{"formula": "CaSc2S4", "sg": "Pnma", "experimental value": "volume 20.63 Å³/atom (diffraction)", "xc": "r2SCAN", "mean atomic volume [Å³ per atom]": 20.8}
{"formula": "LiBa2OsO6", "sg": "Fm-3m", "experimental value": "volume 13.31 Å³/atom (diffraction)", "xc": "r2SCAN", "mean atomic volume [Å³ per atom]": 13.3}